Computed values

Task: estimate the mBEEF result for PuOs2Sn2 [I4/mmm].
Answer: computed energy gap 0.00 eV

Q: What does r2SCAN give for orthorhombic lanthanum titanium trioxide (strained +2.25% in shear between [010] and [001])?
A: The computed energy gap is 0.00 eV.
In the lab, unstrained LaTiO3 (Pnma) shows a band gap of 0.2 eV (300 K, optical conductivity).

Task: estimate the HSE06 result for MgZn3STe3 [Amm2].
Answer: computed energy gap 1.41 eV

Q: What does HSE06 give for Sc4BiSe3 [Pmmm] (+2.4% [010] uniaxial strain)?
A: The computed energy gap is 0.00 eV.

Q: What does PBEsol+DMFT give for D022 niobium trialuminide (+1% (110) biaxial strain)?
A: The computed energy gap is 0.00 eV.
In experiments on unstrained NbAl3 (phase not stated), the band gap is 0 eV (metallic, no gap).

Q: What does HSE06 give for Li3Y3Pd2PtSi3 [Cc]?
A: The computed energy gap is 0.98 eV.

Task: estimate the evGW0@r²SCAN result for Sr2ScIn3O8 [R-3m] (keeping the Sr2In3GaO8 lattice).
Answer: computed energy gap 4.00 eV

Task: estimate the HSE06 result for Ag2ZnSiO4 [Pc] (+0.8% biaxial strain in the (001) plane).
Answer: computed energy gap 2.25 eV

Q: What does PBEsol give for Ba2BiBr [R-3m] ((0001) in-plane biaxial strain of -3%, no out-of-plane cell relaxation)?
A: The computed energy gap is 0.42 eV.

Q: What does r2SCAN give for NiAu4 [Immm] (keeping the PdAu4 lattice)?
A: The computed energy gap is 0.00 eV.

Q: What does HSE06 give for BaAl2PbO6 [R-3]?
A: The computed energy gap is 4.15 eV.

Q: What does LDA give for Co3Ni [R-3m]?
A: The computed energy gap is 0.00 eV.